{"compound": "MgZnO2", "space_group": "P3m1", "system": "-3% uniaxial strain along [0001]", "method": "rigid-ion Morse (force field)", "remark": "without LO-TO splitting", "highest-frequency Γ mode without LO–TO splitting [1/cm]": 635}
{"compound": "NiAs-type TiS", "method": "LDA", "DOS within ~0.4 eV of E_F [states/eV per atom]": 0.569}
{"compound": "ordered ZnS0.5Se0.5", "space_group": "P3m1", "method": "HSE06@PBE", "calculated bandgap energy [eV]": 2.33}
{"compound": "orthorhombic NiGe", "space_group": "Pnma", "system": "(010)-plane biaxial strain: -2%", "method": "WC", "DOS within ~0.2 eV of E_F [states/eV per atom]": 0.306}
{"compound": "ordered Ge0.5Si0.5O2", "space_group": "P21", "method": "PBE", "length of lattice vector a [Å]": 5.036, "b-axis lattice constant [Å]": 8.559, "lattice constant c [Å]": 5.151, "volumetric mass density [g/cm³]": 2.823}
{"compound": "Ag", "method": "PBE", "elastic constant C44 [GPa]": 45.91, "VRH Poisson's ratio": 0.365, "longitudinal sound velocity v_l (polycrystalline) [km s⁻¹]": 3.487, "transverse wave speed c_T in a polycrystalline solid [km s⁻¹]": 1.606, "Debye temperature Θ_D from the average sound velocity [K]": 205.7, "experiment": "C44 = 46.1 GPa (single crystal), Poisson's ratio = 0.367 (isotropic), longitudinal speed of sound = 3704 m/s (isotropic, derived from tabulated elastic moduli), transverse speed of sound = 1.61 km/s (polycrystal, 295 K), Debye temperature = 215 K (fcc, 298 K)"}
{"compound": "InGaAlP3", "space_group": "P3m1", "system": "cell parameters taken from InGaAlAs3", "method": "PBE", "calculated bandgap energy [eV]": 0.66}
{"compound": "CaHg2As2", "space_group": "I4/mmm", "method": "PBE+D3(BJ)", "volume per atom [Å3/atom]": 25.1}
{"compound": "NaCuCl2", "space_group": "Amm2", "method": "PET-OMAD-S (machine-learned potential)", "remark": "without LO-TO splitting", "highest-frequency Γ mode without LO–TO splitting [1/cm]": 259}
{"compound": "Ag3Au3Sn2", "space_group": "R-3m", "method": "PBEsol", "E_form [eV atom⁻¹]": -0.03}
{"compound": "ZnAl2", "space_group": "P-3m1", "method": "PBE", "DOS within ~0.2 eV of E_F [states/eV per atom]": 0.346, "Fermi-surface average of v_F [10⁵ m/s]": 12.82}
{"compound": "NbWMo2S8", "space_group": "Imm2", "method": "PBE+D3(BJ)", "E_form [eV atom⁻¹]": -1.03}
{"compound": "Nb2W2Mo", "space_group": "C2/m", "system": "(001)-plane biaxial strain: -1%", "method": "PBE", "DOS within ~0.2 eV of E_F [states/eV per atom]": 0.510}
{"compound": "HfTiPtSe6", "space_group": "P3m1", "method": "r2SCAN", "DOS within ~0.2 eV of E_F [states/eV per atom]": 0.165}
{"compound": "zinc-blende GaN", "space_group": "F-43m", "method": "PBE", "remark": "without LO-TO splitting", "highest-frequency Γ mode without LO–TO splitting [1/cm]": 513, "experiment": "highest zone-centre phonon = 552 cm⁻¹"}
{"compound": "ordered Hf0.25Ti0.75O2", "space_group": "Cmmm", "system": "+1.5% uniaxial deformation along [010]", "method": "GW (G0W0@PBE)", "calculated direct gap E_g,dir [eV]": 3.590}
{"compound": "La2IrIn8", "space_group": "P4/mmm", "system": "(001)-plane biaxial strain: +2.4%", "method": "r2SCAN", "calculated bandgap energy [eV]": 0.00}
{"compound": "ordered NaAuTe0.5Se0.5", "space_group": "P4mm", "system": "P = 1 GPa", "method": "r2SCAN", "frequency of the lowest Γ-point optical mode (negative values denote imaginary frequencies) [1/cm]": -75.97}
{"compound": "TiVCo2", "space_group": "Pmm2", "system": "(001)-plane biaxial strain: +2.4%", "method": "revPBE", "calculated bandgap energy [eV]": 0.00}
{"compound": "γ-TiCu", "system": "(100)-plane biaxial strain: -0.5%", "method": "PBE", "remark": "doubtful: it includes the strain energy of another functional's geometry", "strain energy [meV atom⁻¹]": 2.375}
{"compound": "GeSi3C3Sn", "space_group": "Pm", "system": "+1.5% uniaxial deformation along [001]", "method": "PBE", "DOS within ~0.4 eV of E_F [states/eV per atom]": 0.135, "strain energy [meV atom⁻¹]": 2.241, "tension-positive uniaxial stress [GPa]": 3.233}
{"compound": "ordered AgMg0.5Hg0.5AsS3", "space_group": "P1", "system": "+1.5% uniaxial deformation along [100]", "method": "r2SCAN", "remark": "doubtful", "harmonic mean of the directional hole effective masses [m_e]": 1.178}
{"compound": "Si2CGe", "space_group": "P3m1", "system": "strained +4.5% in shear between [11-20] and [1-100]", "method": "GFN1-xTB (tight binding)", "DOS within ~0.4 eV of E_F [states/eV per atom]": 0.117, "strain energy [meV atom⁻¹]": 6.174, "shear stress σ_s [GPa]": 2.683}
{"compound": "stishovite (SiO2)", "space_group": "P42/mnm", "method": "PBE", "calculated bandgap energy [eV]": 4.91, "experiment": "optical gap = 8.75 eV (single crystal, 290 K, optical absorption threshold)"}
{"compound": "MgSnN2", "space_group": "R3m", "method": "PBEsol", "volume per atom [Å3/atom]": 14.1}
{"compound": "YAlO3", "space_group": "R-3c", "system": "+2.25% (0001) biaxial strain, out-of-plane dimension fixed", "method": "PBEsol", "avg. NN distance r_NN [Å]": 1.989, "shortest Al–neighbor distance in the first coordination shell [Å]": 1.922, "longest center-to-vertex distance in the Al coordination polyhedron [Å]": 1.922}
{"compound": "AlB2-type ScB2", "space_group": "P6/mmm", "system": "-0.5% uniaxial strain along [1-100]", "method": "PBE", "frequency of the lowest Γ-point optical mode (negative values denote imaginary frequencies) [1/cm]": 414.2}
{"compound": "TaNbO4", "space_group": "Cmmm", "method": "PBEsol", "remark": "without LO-TO splitting", "highest-frequency Γ mode without LO–TO splitting [1/cm]": 666}
{"compound": "CsRb", "space_group": "P4/mmm", "system": "+3% biaxial strain in the (100) plane", "method": "PBE", "volume per atom [Å3/atom]": 108.3}
{"compound": "InAlO3", "space_group": "R3c", "system": "(0001)-plane biaxial strain: -2%", "method": "HSE06@PBE", "calculated direct gap E_g,dir [eV]": 3.989}
{"compound": "MgZn2O3", "space_group": "P-3m1", "system": "P = 6 GPa", "method": "PBE+D4", "static ε_r": 17.6}
{"compound": "InAl2As3", "space_group": "Imm2", "method": "LDA", "calculated bandgap energy [eV]": 0.68}